Simulation summary

* La2PtCu3 [Pmm2, No. 25]: HISS volume 21.7 Å³ per atom
* LaRu2B2 [Fddd, No. 70]: r2SCAN+rVV10 volume 15.0 Å³ per atom
* CdAlSbSe [R3m], -1% biaxial strain in the (0001) plane: hybrid DFT (HSE06) volume 28.6 Å³ per atom
* B2CSe [I-42d, No. 122]: DFT (r2SCAN) volume 9.9 Å³ per atom
* TaVN2 [Pmn21, No. 31]: PET-MAD-S 1.6 (machine-learned potential) volume 11.7 Å³ per atom
* Rb2NaRhF6 [Fm-3m]: PET-OMat-S+D3(BJ) (machine-learned potential) volume 15.6 Å³ per atom; vs observed: volume = 15.31 Å³/atom (diffraction)
* Rh6SnSb [Fm-3m]: PET-OMat-S (machine-learned potential) volume 15.5 Å³ per atom
* Ti3Ir2Pt [P4/mmm, No. 123], +1.2% biaxial strain in the (001) plane: DFT (PBEsol) volume 15.0 Å³ per atom
* CdGeN2 [I-42d, No. 122], +0.8% biaxial strain in the (001) plane: DFT (r2SCAN) volume 13.2 Å³ per atom
* SrTaP2O8 [C2/m, No. 12], +2% biaxial strain in the (001) plane: PET-OMAD-S (machine-learned potential) volume 13.8 Å³ per atom
* RbBaSrO6I [R3, No. 146]: MACE-MPA-0 (machine-learned potential) volume 19.1 Å³ per atom
* Nb3CN2 [Cm]: BLYP volume 11.7 Å³ per atom
* LaSeCl [Pmmn, No. 59]: HSE06+D3(BJ) volume 28.3 Å³ per atom
* BaSrCaFeO5 [Imm2, No. 44]: WC (remark: doubtful) volume 13.7 Å³ per atom
* Fe2Co [I4/mmm, No. 139], at 8 GPa: AM05 volume 10.6 Å³ per atom
* Ni2C [I4/mcm, No. 140], at 8 GPa: hybrid DFT (HSE06) volume 8.4 Å³ per atom